- KPb2RbSb2 (space group P3m1, trigonal): rev-vdW-DF2 (remark: doubtful: it includes the strain energy of another functional's geometry) formation energy per atom -0.32 eV/atom
- CuAs3O8 (space group C2/m): HSE03 calculated bandgap 0.53 eV
- Hf2NbB4 (space group Immm): TPSS average DOS within approximately ±0.2 eV of the Fermi level 0.338 states/eV per atom
- Ir5NiSi6 (space group C2/m, monoclinic): PBEsol density 12.31 g/cm³, average nearest-neighbor distance 2.404 angstrom, a 13.14 angstrom, lattice constant b 3.864 angstrom, c-axis lattice parameter 6.634 angstrom, conventional-cell β 107.9 °
- BrC7F4N (space group Pna21, orthorhombic), under 2 GPa: HSE06+D3 volume 12.8 Å³ per atom; vs experiment: BrC7F4N (Pna21) at ambient pressure: volume 14.34 Å³/atom (180 K, diffraction)
- Au5Cr (space group C2/m, monoclinic): PBEsol average DOS within approximately ±0.4 eV of the Fermi level 0.436 states/eV per atom, largest local magnetic moment (spin contribution) 3.527 Bohr magnetons
- AsCaPRb2Sr (space group Pm, monoclinic), uniaxial [100] strain of +3%: HSE06 electron effective mass 0.24 m₀
- NPtTi2V (space group P4/mmm, tetragonal), biaxial ε∥ = -1%, (110) plane: r2SCAN a 4.122 angstrom, c-axis lattice parameter 3.805 angstrom, density 9.142 g/cm³, average nearest-neighbor distance 2.146 angstrom, shortest bond length from N to its first coordination sphere 1.902 angstrom, largest N–ligand distance in the first coordination shell 2.061 angstrom
- Zr2NbWS8 (space group Imm2): GFN1-xTB (tight binding) average DOS within approximately ±0.4 eV of the Fermi level 0.616 states/eV per atom
- InSb (space group Cmcm, orthorhombic): PBEsol formation energy per atom -0.02 eV/atom; vs experiment: InSb (zincblende, F-43m): formation enthalpy -30.5 kJ/mol (300 K)
- BaSn3Zn (space group I4mm, tetragonal): MS1 calculated bandgap 0.00 eV
- Al7As2N3Sb2 (space group P1, triclinic): PBEsol formation energy per atom -0.52 eV/atom
- Co6PdNi (space group Pmm2): r2SCAN-L formation energy per atom 0.04 eV/atom
- PtS3SeV (space group P3m1, trigonal), in the ferromagnetic phase: r2SCAN+D3(BJ) formation energy per atom -0.72 eV/atom
- MgMn4S4Te (space group I-4m2, tetragonal): MACE-MPA-0 (machine-learned potential) volume 24.5 Å³ per atom
- Ca2GeSiSr2 (space group P-4m2, tetragonal): PBEsol (remark: doubtful) hole conductivity effective mass (directional harmonic mean) 0.498 m₀
- Co2FeSn (space group P4/mmm, tetragonal), biaxially strained by +1.6% in the (001) plane, cell otherwise fixed: PBEsol (remark: doubtful) strain energy per atom 6.159 meV per atom
- MgMn2B2 (space group I4/mmm): PBEsol+DMFT calculated bandgap 0.00 eV
- GaLi2Rh (space group F-43m, cubic), biaxial ε∥ = -1.2%, (001) plane: HSE06 average DOS within approximately ±0.2 eV of the Fermi level 0.265 states/eV per atom, mean Fermi velocity ⟨vF⟩ 9.584 10⁵ m/s, strain energy per atom -0.046 meV per atom, mean in-plane stress σ∥ (positive = tensile) -0.378 GPa
- Pb6SnSSe6 (space group R3m): r2SCAN (remark: doubtful) electron effective mass 0.15 m₀
- Au3Sn (space group Fm-3m, cubic): PBEsol volume 18.7 Å³ per atom
- SiN2 (space group Pa-3), -1.2% biaxial strain in the (001) plane: LDA (remark: doubtful) hole conductivity effective mass (directional harmonic mean) 0.720 m₀
- Mn2O6TiZn (space group R3, rhombohedral): PBEsol lowest zone-center optical phonon frequency (negative if imaginary) 124.5 cm⁻¹
- Ca2CuRh3 (space group R-3m, rhombohedral): OFR2 average DOS within approximately ±0.2 eV of the Fermi level 0.975 states/eV per atom